With r²SCAN, we obtain for SnGeSeTe [R3m, no. 160] a mean atomic volume of 28 A^3/atom.
Calculations on delafossite CuGaO$_2$ (+0.8% [0001] uniaxial strain) with HSE yield a calculated E$_{gap}$ of 2.4 eV. In the lab, unstrained CuGaO2 (R-3m) shows a band gap of 2.55 eV (powder, optical absorption).
Calculations on CsAgBr2 [R-3m] with r²SCAN yield a mean atomic volume of 34 A^3/atom. In the lab, CsAgBr2 (Cmcm) shows a volume of 33.86 Å³/atom (diffraction).
Calculations on CaZn$_4$ [I4/mmm, no. 139] with LAK yield an enthalpy of formation of -0.2 eV/atom.
With r2SCAN+SOC, we obtain for Sr$_4$PbTe$_3$Se$_2$ [Cm, no. 8] (remark: doubtful: it includes the strain energy of another functional's geometry) a ΔE$_{mix}$ vs. I4/m Sr$_4$PbSe$_5$ and I4/m Sr$_4$PbTe$_5$ of 18.69 meV per atom.
With PBEsol+D3(BJ), we obtain for Mg5Se2Te3 [I-4m2] a mean atomic volume of 29 A^3/atom.
Calculations on BaSr$_2$NiSi$_2$O$_8$ [P-3m1, no. 164] with CAM-B3LYP yield a minimum optical phonon frequency ω$_{min}$ at the Γ point (imaginary modes negative) of 45.38 cm⁻¹.
With HSE, we obtain for FrCs$_3$Cl$_4$ [Cmmm, no. 65] a θ$_D$^el of 123.2 K.
With HSE03+SOC, we obtain for Ti$_2$WIn [P4/mmm, no. 123] (+2% [110] uniaxial strain) a calculated E$_{gap}$ of 0.0 eV.
Calculations on BaSr$_2$CaSe$_4$ [P2/m, no. 10] with HSE yield a calculated smallest valence-to-conduction band gap at the same k-point of 2.973 eV.
Calculations on Li₂RbPBr₆ [R-3, No. 148] with HSE yield a calculated smallest valence-to-conduction band gap at the same k-point of 3.711 eV.
With MACE-MPA-0 (machine-learned potential), we obtain for Mg$_2$CaBN$_3$ [P6$_3$/mmc, no. 194] a minimum optical phonon frequency ω$_{min}$ at the Γ point (imaginary modes negative) of 62.63 cm⁻¹.
Calculations on stannite-type Cu$_2$HgGeS$_4$ (-0.75% [110] uniaxial strain) with r²SCAN yield a mean atomic volume of 20 A^3/atom. In the lab, unstrained Cu2HgGeS4 (I-42m) shows a volume of 19.84 Å³/atom (diffraction).
Calculations on CoPt2 [Immm] (on the lattice of RhPt2) with optB86b-vdW yield a net magnetization of 0.9 μ_B/atom.
Calculations on Mg2Cd3Se2Te3 [Imm2] with r2SCAN+D4 yield an electron effective mass m* of 0.15 mₑ.
Calculations on PtMn [P4/mmm] (+2.25% biaxial strain in the (110) plane, other dimensions held) with TM yield a net magnetization of 0.0 μ_B/atom.
Calculations on Ag$_2$In [Cm, no. 8] with GGA-PBEsol (remark: without LO-TO splitting) yield a maximum zone-center phonon frequency (no LO-TO splitting) of 170 cm⁻¹.
With r2SCAN+SOC, we obtain for Pd$_2$InCu$_3$ [P4/mmm, no. 123] (with the lattice vectors of Pd$_2$AgCu$_3$) a DOS near E$_F$ (about ±0.2 eV) of 0.312 states/eV per atom.
Calculations on YAgTe$_2$ [P2/m, no. 10] with GGA-PBEsol yield a hole eff. mass (directional harmonic avg.) of 0.208 mₑ, a shear modulus (VRH average) of 17.45 GPa, an E$_{Hill}$ of 45.66 GPa, a Poisson's ratio (Voigt–Reuss–Hill average) of 0.308 and a longitudinal acoustic velocity (polycrystalline average) of 3.163 km/s.
Calculations on NaAgZnSiTe$_4$ [I-4, no. 82] with HSE yield a calculated E$_{gap}$ of 2.1 eV.
Calculations on CaRuSi$_2$ [P4/mmm, no. 123] with optB88-vdW yield an enthalpy of formation of -0.3 eV/atom.
Calculations on MgGa$_2$TiO$_6$ [R3, no. 146] (with the lattice vectors of MgAl$_2$TiO$_6$) with GGA-PBEsol yield a calculated E$_{gap}$ of 3.5 eV.
Calculations on 3R-MoS$_2$ (-1% [1-100] uniaxial strain) with r2SCAN+D3(BJ) yield a calculated E$_{gap}$ of 1.0 eV.
Calculations on AgCNS [C2/c] (at 12 GPa) with GGA-PBEsol (remark: without LO-TO splitting) yield a maximum zone-center phonon frequency (no LO-TO splitting) of 2172 cm⁻¹. When AgCNS (C2/c) at ambient pressure is measured, the highest zone-centre phonon is 2150 cm⁻¹ (powder, Raman).